tetragonal TlRuO4 [I4_1/a] by r²SCAN -> net magnetization 0.0 μB/atom
trigonal ScAlZrSe5 [P3m1] by r2SCAN+rVV10 -> net magnetization 0.0 μB/atom
hexagonal Cu6Sn [P6_3/m] by r²SCAN -> mass density 9.20 g/cm³, E_hull (compound itself excluded from the hull) 46 meV atom⁻¹, energy of cohesion 3.76 eV per atom, electronic DOS g(EF) 0.28 per eV per atom
Ag2CdGeO4 [C2/m] by r²SCAN -> calculated bandgap 0.5 eV
NiPd2F6 [P42/mnm] by r2SCAN+U -> mass density 5.45 g/cm³, E_hull (compound itself excluded from the hull) 16 meV atom⁻¹
hexagonal ZnSiO3 [P6_3/mmc] by r²SCAN -> volume per atom 9 Å³ per atom [lab value: ZnSiO3 (C2/c): volume 11.05 Å³/atom (diffraction)]
Ag6SnF12 [R-3], (11-20) surface by r²SCAN -> workfunction 6.4 eV
monoclinic Cu5MnO4 [P2_1/c] by r2SCAN+U -> maximum local magnetic moment 3.40 μB, saturation magnetization 0.00 T, lowest energy among non-FM spin configurations, referenced to FM -26 meV per magnetic atom
tetragonal Bi2MgO6 [P4_2/mnm] by r2SCAN+rVV10 -> volume per atom 13 Å³ per atom
triclinic Cu3Ni4O7 [P1] by r2SCAN+U -> G-modulus 79 GPa, modulus of elasticity in tension 206 GPa
monoclinic MgAl4V3B4O16 [P2_1/m], double counting: following, bands: r2scan, kelvin: 600 by r2SCAN+DMFT at 600 K, paramagnetic -> PM-phase electronic gap within DMFT 4.5 eV, max. long-lived local moment mz (DMFT, PM phase) 2.96 μB, largest equal-time local moment along one axis in DMFT 3.02 μB
monoclinic Ga2IrO5 [C2/c] by r²SCAN -> maximum local magnetic moment 0.42 μB, saturation magnetization 0.00 T, lowest energy among non-FM spin configurations, referenced to FM -37 meV per magnetic atom
tetragonal Mn4Rh3Pt [I4/mmm] by r2SCAN+rVV10 -> formation energy per atom -0.5 eV per atom
orthorhombic NiAl3SiN5 [Pmna] by r²SCAN -> formation energy per atom -1.2 eV per atom
monoclinic Ga2TaO3 [P2] by r²SCAN -> mass density 7.38 g/cm³, E_hull (compound itself excluded from the hull) 56 meV atom⁻¹, energy of cohesion 5.73 eV per atom, electronic DOS g(EF) 0.08 per eV per atom
rhombohedral Mg4Ti3VN8 [R-3m] by r²SCAN -> compression modulus 215 GPa
(010) orthorhombic CaYMnC2 surface [Pnma] by r²SCAN -> workfunction 3.6 eV
CrC3O6 [R-3c] by r2SCAN+U+rVV10 -> maximum local magnetic moment 2.43 μB, saturation magnetization 0.00 T, lowest energy among non-FM spin configurations, referenced to FM -9 meV per magnetic atom
tetragonal Zn3Sc2N4 [P4/mmm] by r²SCAN -> formation energy per atom -0.7 eV per atom
triclinic HfTaMoSe6 [P-1] by r2SCAN+rVV10 -> formation energy per atom -1.0 eV per atom
monoclinic Ni3Pd13Te2 [C2/m] by PBEsol -> mass density 11.42 g/cm³, E_hull (compound itself excluded from the hull) 53 meV atom⁻¹, electronic DOS g(EF) 1.20 per eV per atom
tetragonal HgBe3O4 [I-42m] by r2SCAN+rVV10 -> formation energy per atom -2.1 eV per atom
rhombohedral ZrCo3 [R-3m] by r²SCAN -> volume per atom 13 Å³ per atom
Ca4P2Te [I-42d], (321) surface by r2SCAN+rVV10 -> γ_surf 0.8 J m-2